First-principles data

lautite (CuAsS) (Pnma), Ge substituting for As, 1 in 8
functional: GGA-PBEsol
density of states N(E) averaged over approximately E_F ± 0.4 eV: 0.187 states/eV per atom

In2GaAsSb2 (Imm2)
functional: PET-MAD-S 1.6 (machine-learned potential)
compression modulus: 56 GPa

monoclinic W2Se3S (Cm), ultrathin sheet, 1 layer
functional: vdW-DF
ionization energy: 5.53 eV

trigonal Al6N5P (P3m1), V_N^0 center (site 1 of 5), 36-atom cell
functional: r²SCAN
density of states N(E) averaged over approximately E_F ± 0.4 eV: 0.170 states/eV per atom

hexagonal CaFCl (P6_3/mmc), (11-20) surface plane, 3.9 Å film
functional: PBE+D3(BJ)
remark: doubtful: it includes the strain energy of another functional's geometry
surface formation energy: 0.54 J/m^2

triclinic MoTe4Br (P-1), ultrathin sheet, 2 layers
functional: rVV10
electron affinity: 4.27 eV

γ-GaSe (R3m), sheet, 3 layers
functional: r2SCAN+rVV10
calculated energy gap: 1.66 eV
experiment: GaSe (R3m): band gap = 2.3 eV (film, doped, 3 layers, 77 K, Scanning tunnelling spectroscopy)

BAs (P63/mmc), sheet, 1 layer
functional: rev-vdW-DF2
calculated energy gap: 0.78 eV
experiment: bulk BAs (zincblende, F-43m): band gap = 1.82 eV